Simulation summary

[SevenNet-l3i5 (machine-learned potential)] PdAu6AgIn2 (P3m1): cell volume per atom = 20.8 A^3/atom
[Stillinger-Weber (force field)] Hg2S6TeZn5 (R3m), +2% biaxial strain in the (0001) plane: cell volume per atom = 23.0 A^3/atom
[DFT (PBEsol)] YLuRu6C4 (P6/mmm), +0.75% biaxial strain in the (0001) plane: cell volume per atom = 12.3 A^3/atom
[PET-OMat-S (machine-learned potential)] Na2NbO6Ta (P4/mmm), -4.5% biaxial strain in the (001) plane: cell volume per atom = 11.8 A^3/atom
[SevenNet-l3i5 (machine-learned potential)] Ba2HfO6Ti (Fm-3m): cell volume per atom = 14.0 A^3/atom
[PET-OMAD-S (machine-learned potential)] TiO2 (P3221), +0.8% biaxial strain in the (0001) plane: cell volume per atom = 19.7 A^3/atom [measured: unstrained TiO2 (P42/mnm): volume 10.39 Å³/atom (300 K, diffraction)]
[PBE+U] F9Fe2Na3Zn (P4/mmm): cell volume per atom = 13.8 A^3/atom
[vdW-DF-C09] polar orthorhombic HfO2 (Pca2_1): cell volume per atom = 11.0 A^3/atom [measured: HfO2 (P21/c): volume 11.53 Å³/atom (diffraction)]
[DFT (PBE)] ScBN2 (C2/m): cell volume per atom = 9.4 A^3/atom
[EAM (force field)] L12 Ni3Pt: cell volume per atom = 11.4 A^3/atom
[DFT (PBEsol)] Chevrel phase CaMo6S8: cell volume per atom = 17.8 A^3/atom
[PBEsol+D3(BJ)-ATM] α-quartz SiO2 (P3221), +1% biaxial strain in the (0001) plane: cell volume per atom = 12.6 A^3/atom [measured: unstrained SiO2 (P3121): volume 12.58 Å³/atom (diffraction)]
[EAM (force field)] AlCu2Ti (P4/mmm): cell volume per atom = 14.6 A^3/atom [measured: AlCu2Ti (Fm-3m): volume 13.66 Å³/atom (diffraction)]
[DFT (PBE)] spinel CdCr2S4: cell volume per atom = 19.6 A^3/atom [measured: volume 19.05 Å³/atom (diffraction)]
[PET-OMat-S (machine-learned potential)] S3TaTl (Pnma): cell volume per atom = 24.6 A^3/atom [measured: volume 22.97 Å³/atom (diffraction)]
[PET-OMat-S (machine-learned potential)] MnNNb (I4_1md) (remark: doubtful: it relaxed to a cell whose proportions differ from the given one's by over 8%): cell volume per atom = 12.6 A^3/atom